Q: What does GFN1-xTB (tight binding) give for fluorite-type CoSi2 (space group Fm-3m) (remark: without LO-TO splitting)?
A: The top optical phonon is 336 cm⁻¹.

Task: estimate the r²SCAN result for rock-salt lithium iodide (2 GPa) (remark: without LO-TO splitting).
Answer: top optical phonon 177 cm⁻¹
Experiment gives LiI (Fm-3m) a highest zone-centre phonon of 144 cm⁻¹ (film, far-infrared transmission).